double perovskite Cs2NaVCl6 (Fm-3m): calculated and measured properties

Volume
- calculated, DFT (PBE): 28.98 Å³/atom
- lab: 27.72 Å³/atom (296 K, diffraction)

Band gap
- calculated, DFT (PBE): 0.19 eV
- lab: 2.64 eV (optical absorption)